First-principles data

At the SevenNet-l3i5 (machine-learned potential) level, beta-Ni2ThP2 ((100) in-plane biaxial strain of +2.25%) shows a strain energy per atom of 10.43 meV atom⁻¹ and an average in-plane normal stress (+ tensile, − compressive) of 4.728 GPa.

According to MACE-MPA-0 (machine-learned potential), CsBa2AsCl2 [P-6m2] (+2.25% uniaxial strain along [11-20], other dimensions held) (remark: without LO-TO splitting) has a maximum zone-center phonon frequency (no LO-TO splitting) of 150 cm-1.

At the r2SCAN+rVV10 level, trigonal BiAgS2 [P3m1] shows a calculated Eg of 1.46 eV. In the lab, BiAgS2 (phase not stated) shows a band gap of 0.9 eV (reflectivity).

According to PET-OMAD-S (machine-learned potential), h-MgO has a Hill-averaged shear modulus GH of 57.59 GPa, a VRH-averaged elastic modulus E of 150.3 GPa and an E − E_rocksalt of 67.18 meV atom⁻¹. Experiment gives MgO (Fm-3m) a shear modulus of 128 GPa (recommended reference value G0, fully dense) and a Young's modulus of 310 GPa (ceramic, 298 K).

According to PBE, monoclinic NiCo6Fe7 [P2/m] has an electronic density of states near the Fermi level (within about 0.4 eV) of 0.808 states/eV per atom, a spin polarisation near the Fermi level of -62.45 % and a largest single-site spin moment (m_max) of 2.819 μ_B.

At the PBE level, trigonal AlGaAs2 [P3m1] shows a ΘD (elastic) of 344.6 K.

At the PBE level, ZrTa2N3 [C2/m] shows an electronic density of states near the Fermi level (within about 0.4 eV) of 0.389 states/eV per atom.

According to PBE+U, Cs2Ni3HfF12 [R-3m] has a calculated gap between occupied and unoccupied bands at the sampled k-points (may overestimate the band gap, reported as 0 below 0.1 eV) of 4.74 eV.

At the PET-OMAD-S (machine-learned potential) level, orthorhombic CdMg3F8 [Cmmm] (under uniaxial strain of +4.5% in the [100] direction) shows a strain energy per atom of 10.78 meV atom⁻¹ and a uniaxial stress (tension positive) of 6.188 GPa.

According to MACE-MPA-0 (machine-learned potential), tetragonal WTa2C3 [I4/mmm] has an average volume per atom of 10.9 Å³/atom.

According to PBE, hexagonal AlGaIn2O6 [P-6m2] ((0001) in-plane biaxial strain of -1.5%) has an εzz (z normal to the (0001) plane) of 1.323 %.

At the HSE06 level, chalcopyrite AlAgSe2 (fixed AgGaSe2 cell) shows a calculated Eg of 2.12 eV. Experiment gives unstrained AlAgSe2 (I-42d) a band gap of 2.55 eV.